Calculated properties

At the PET-OMat-S (machine-learned potential) level, Nb2CoFeS2 (space group No. 6) shows an incompressibility of 136 GPa. According to PET-OMat-S (machine-learned potential), ScBi2FeO6 (space group C2/m) has a shear modulus (VRH average) of 59.79 GPa and a VRH-averaged elastic modulus E of 151.4 GPa. At the PBE level, Li2TaNbO6 (space group No. 146) ((11-20) biaxial strain, ε = +1.5%) shows a conduction-band effective mass of 1.04 m_0. According to PET-OMAD-S (machine-learned potential), YIn2AlN4 (space group No. 119) (remark: without LO-TO splitting) has a highest optical phonon frequency at Γ of 570 cm^-1. At the PBE level, Ge3C (space group C2/m) shows an average of the 4 shortest interatomic distances from the C site of 1.947 Å. According to PBEsol, rock-salt RbBr (space group Fm-3m) (+2% biaxial strain in the (001) plane, other dimensions held) has a conduction-band effective mass of 0.37 m_0. According to PBE, ScCo2 (space group No. 227) has a cell volume per atom of 13.6 A^3/atom. Measurements on it find a volume of 13.63 Å³/atom (diffraction). At the PBE level, In7As2Sb5 (space group No. 160) shows a cell length a of 4.606 Å, a c lattice constant of 78.93 Å, a D_calc of 5.367 g cm⁻³ and a mean nearest-neighbor separation of 2.787 Å.